According to LAK, Ti2NbTa2C5 in Imm2 has a formation energy per atom of -0.79 eV per atom. According to r²SCAN+D4, fluorite-type Al2Cu ((001) in-plane biaxial strain of -3%) has an average volume per atom of 15.0 A^3/atom. Measurements on unstrained Al2Cu (I4/mcm) find a volume of 14.96 Å³/atom (diffraction). According to PET-MAD-S 1.6 (machine-learned potential), Sc4CN3 in Pm-3m has a Hill-averaged shear modulus GH of 148.3 GPa, a Hill-averaged Young's modulus of 349.8 GPa, an elastic modulus C11 of 368.5 GPa, an elastic modulus C12 of 88.36 GPa, an elastic modulus C44 of 154.1 GPa and a Voigt-Reuss-Hill Poisson ratio ν_VRH of 0.179. At the PBEsol level, TiGe2 in I4/mmm shows an average volume per atom of 15.7 A^3/atom. When TiGe2 (Fddd) is measured, the volume is 15.97 Å³/atom (diffraction). According to r2SCAN, cubic STO in Pm-3m has a calculated energy band gap of 2.31 eV. As measured, it has a band gap of 3.25 eV (perovskite, indirect). According to PBE, AlSb in F-43m (-3% uniaxial strain along [111], other dimensions held) (remark: doubtful) has an average high-frequency dielectric constant of 11.86. In the lab, unstrained AlSb (F-43m) shows an electronic permittivity of 10 (300 K). At the rev-vdW-DF2 level, HfTiNbN3 in I4mm shows an average volume per atom of 10.7 A^3/atom. According to PBE, NbSiC2 in P6_3mc (uniaxially strained by -0.8% along [11-20]) has an electronic density of states near the Fermi level (within about 0.2 eV) of 0.432 states/eV per atom, an E_strained − E_unstrained of 0.792 meV/atom and a uniaxial normal stress (compression negative) of -2.451 GPa. At the HSE06 level, tin dioxide in P4_2/nmc shows a calculated minimum direct energy gap of 2.563 eV. Experiment gives SnO2 (tetragonal, P42/mnm) a band gap of 3.6 eV. According to PBE, cubic perovskite BaFeO3 (FM state) has an a-axis lattice constant of 3.967 Å, a theoretical density of 6.416 g/cm^3 and a mean distance to the closest neighbouring atom of 2.148 Å. In the lab, BaFeO3 (cubic perovskite, Pm-3m) shows a = 3.97 Å (powder). In the lab, BaFeO3 (perovskite type) shows a density of 6.303 g/cm³ (X-ray cell volume). At the PBE+D3(BJ) level, CuC5N3H4S in P21 (+0.5% biaxial strain in the (001) plane) shows an electron effective mass m* of 5.46 mₑ. According to PBE0@PBE, HCdOCl in P63mc (+1.2% uniaxial strain along [11-20]) has a calculated minimum direct energy gap of 4.585 eV. According to PBE, InGaPSb in P3m1 (-2.4% biaxial strain in the (0001) plane) has a strain perpendicular to the (0001) plane of 1.047 %. At the SevenNet-0 (machine-learned potential) level, rutile MgF2 in P42/mnm (-4.5% uniaxial strain along [100], other dimensions held) shows an E_strained − E_unstrained of 9.367 meV/atom and a uniaxial normal stress (compression negative) of -6.013 GPa. According to EAM (force field), AgAl in R-3m (uniaxially strained by -2% along [1-100]) has an average volume per atom of 16.6 A^3/atom. At the GLLB-SC level, Ga3PAs2 in Cm (+2% uniaxial strain along [010], other dimensions held) shows a calculated energy band gap of 0.93 eV.